C10H16N2O8Pd (P1): calculated and measured properties

Volume. In the lab it is 8.65 Å³/atom (200 K, diffraction). Calculations give 8.533 Å³/atom with rVV10 and 8.26 Å³/atom with r2SCAN+rVV10.